First-principles data

1. MoTe2 (molybdenum(IV) telluride), As replacing Te in a sheet, 12.5% As substitution: r2SCAN (remark: doubtful) conduction band minimum below the vacuum level 5.08 eV
2. monoclinic ordered AgInSe0.5S1.5 (space group C2): PBE (remark: doubtful: the gap is so narrow that the bands may be inverted) CBM effective mass 0.06 m0
3. iridarsenite (iridium diarsenide), (010) slab, thickness t = 6.1 Å: PBEsol ionisation energy 5.00 eV
4. tetragonal NbTiBa2O6 (space group P4/mmm), Cl replacing O (next to 1 Nb and 1 Ti), 8.33% Cl substitution: RPBE DOS within ~0.4 eV of E_F 0.285 states/eV per atom
5. 1T-PtSe2 (space group P-3m1), sheet, 3 layers: PBE+D3(BJ) electron work function 4.70 eV
6. FeIn2S4 (space group I41/amd), Br substituting for S, 1 in 16: HSE03 total spin moment per cell 15.29 Bohr magnetons, maximum spin magnetic moment on a single atom 3.325 Bohr magnetons
7. FeSi-type ruthenium monosilicide (space group P2_13), (001) slab, thickness t = 11.8 Å: r²SCAN+D3(BJ)-ATM calculated bandgap energy 0.00 eV; vs experiment: bulk RuSi (P213): band gap = 0.31 eV (activated resistivity)
8. monoclinic ordered In0.5Sc0.25Al0.25N (space group P2/m): PBE (remark: doubtful) static k value 50.8
9. monoclinic GeSi2 (space group C2/m), Sn replacing Si (site 3 of 4), 1 out of 16: PBEsol a 20.43 Å, unit-cell edge length b 3.931 Å, c-axis lattice parameter 6.814 Å, doped-site bond distance d_avg, averaged over the 4 nearest neighbours 2.534 Å, relative change in volume per atom 2.470 %
10. D023 ZrAl3 (space group I4/mmm), neutral Al vacancy (site 1 of 3), 40-atom cell: rev-vdW-DF2 DOS within ~0.4 eV of E_F 0.322 states/eV per atom
11. hexagonal AlRhTh (space group P-62m), (10-10) slab, thickness t = 6.1 Å: r²SCAN+SOC DOS within ~0.2 eV of E_F 0.625 states/eV per atom
12. trigonal AlB2P2As (space group P3m1): PBE (remark: without LO-TO splitting) highest phonon wavenumber at q = 0 (without LO–TO splitting) 709 cm^-1
13. rhombohedral SnSb2Te4 (space group R-3m), ultrathin sheet, 1 layer thick: HSE06 ionisation energy 5.02 eV
14. Cu3VSe4 (space group P-43m), neutral Se interstitial, 32-atom cell, from the pure elements: r2SCAN formation energy 2.18 eV
15. trigonal Pd2Si (dipalladium silicide) (space group P31m): PBE a 6.533 Å, c-axis lattice parameter 3.511 Å
16. orthorhombic Ge2N2O (space group Cmc2_1), (010) slab, thickness t = 11.6 Å: PBEsol conduction band minimum below the vacuum level 4.90 eV